Simulation summary

compound; symmetry; theory; result; expt.
GaMoO2; P2_1/m; r2SCAN; "density ρ 6.97 g/cm^3; energy above the convex hull of competing phases 102 meV/atom; crystal binding energy relative to isolated atoms 5.15 eV per atom; N(EF) 0.14 per eV per atom"; -
SrCd2Te2O7; C2; r2SCAN; average volume per atom 15.6 Å^3/atom; -
NiPtS2; P1; r2SCAN+rVV10; average volume per atom 15.7 Å^3/atom; -
EuTa2S6; Pbcn; r2SCAN; computed band gap Eg 0.17 eV; -
La2Be2GaGe(10-13); P6_3mc; r2SCAN; γ_surf 1.17 J/m^2; -
Ti5Mn4; C2/m; r2SCAN; "maximum local moment m_max 3.01 μ_B; net magnetization 0.00 T; magnitude of the spin polarization at the Fermi level 0.00 %"; -
RbBe2(BO3)F2; R32; r2SCAN; K0 56 GPa; -
rhombohedral Sb2Te3; -; vdW-DF3-opt2; "density ρ 6.39 g/cm^3; energy above the convex hull of competing phases -30 meV/atom; N(EF) 0.00 per eV per atom"; density 6.44 g/cm³ (tetradymite)
LaCrGa3; Pm-3m; SCAN; total magnetic moment per atom 0.21 μB/atom; -
TaAu2; I4/mmm; r2SCAN; average volume per atom 17.6 Å^3/atom; -
CuGeO3; Pnma; r2SCANh; average volume per atom 10.6 Å^3/atom; CuGeO3 (Pmma): volume 11.98 Å³/atom (diffraction)
TiNbMn2; Fm-3m; r2SCAN; "shear modulus 77 GPa; modulus of elasticity 204 GPa"; -